With PET-OMat-S+D3(BJ) (machine-learned potential), we obtain for tetragonal In$_{2}$MgSe$_{4}$ in I-42m, #121 a ΔH$_{f}$ of -0.72 eV atom⁻¹.
With DFT-PBEsol, we obtain for orthorhombic CN$_{2}$Nb$_{2}$W in Amm2, #38 a compression modulus of 349 GPa.
With AM05, we obtain for orthorhombic Nb$_{3}$W$_{5}$ in Pmm2, #25 a computed band gap of 0.00 eV.
With EAM (force field), we obtain for orthorhombic TaW$_{5}$ in Cmmm, #65 (remark: without LO-TO splitting) a highest phonon wavenumber at q = 0 (without LO–TO splitting) of 226 cm^-1.
Calculations on tetragonal Ca$_{2}$LaNi in P4mm, #99 with DFT-PBEsol yield a ΔH$_{f}$ of -0.05 eV atom⁻¹.
Calculations on CsCl-type AlRu ((110) biaxial strain, ε = -1.5%) with PET-MAD-S 1.6 (machine-learned potential) yield an E$_{strained}$ − E$_{unstrained}$ of 7.676 meV atom⁻¹ and a mean biaxial stress (tension positive) of -6.455 GPa.
Calculations on rhombohedral Bi$_{4}$S$_{3}$ in R-3m, #166 (in the unit cell of Bi$_{4}$Se$_{3}$) with rVV10 (remark: without LO-TO splitting) yield a highest phonon wavenumber at q = 0 (without LO–TO splitting) of 216 cm^-1.
Calculations on cubic AlTaTiW in F-43m, #216 with PET-OMAD-S (machine-learned potential) yield a polycrystalline longitudinal sound velocity of 4.644 km/s, a polycrystalline transverse sound velocity of 2.155 km/s and an elastic-constant Debye temperature T$_{D}$ of 286.6 K.
Calculations on hexagonal OSeTiZr in P-6m2, #187 with DFT-HSE06 yield a computed band gap of 0.00 eV.
With PET-MAD-S 1.6 (machine-learned potential), we obtain for perovskite F$_{3}$KMg a volume per atom of 12.6 A^3/atom. In the lab, it shows a volume of 12.67 Å³/atom (diffraction).
With DFT-PBEsol, we obtain for hexagonal Ga$_{3}$Ir$_{2}$NiTi$_{3}$ in P-62m, #189 a compression modulus of 190 GPa.
With DFT-r2SCAN, we obtain for Ti3AgN2 in P63/mmc a ΔH$_{f}$ of -1.32 eV atom⁻¹.
With r2SCAN+rVV10, we obtain for rhombohedral SnTe$_{2}$ in R-3m, #166 a DOS near E$_{F}$ (about ±0.2 eV) of 0.543 states/eV per atom and a mean magnitude of the group velocity on the Fermi surface of 5.068 10⁵ m/s.
Calculations on trigonal Br$_{3}$FrRb$_{2}$ in P-3m1, #164 with DFT-r2SCAN yield an orientationally averaged electronic relative permittivity ε$_{r}$,∞ of 2.463, a static refractive index n(0) averaged over directions of 1.569 and a birefringence (n$_{e}$ − n$_{o}$) of 0.004.
Calculations on hexagonal BBr$_{3}$ in P6$_{3}$/m, #176 (at a pressure of 2 GPa) with HSE06+BSE yield an E$_{b}$^exc of the direct-exciton ground state of 2.035 eV, an E$_{opt}$ (first bright exciton) of 4.292 eV and a n$_{BSE}$(589 nm) of 2.020.
With DFT-r2SCAN, we obtain for monoclinic ordered SrSi$_{0.5}$Ge$_{0.5}$O$_{3}$ in P2$_{1}$, #4 a compression modulus of 62 GPa.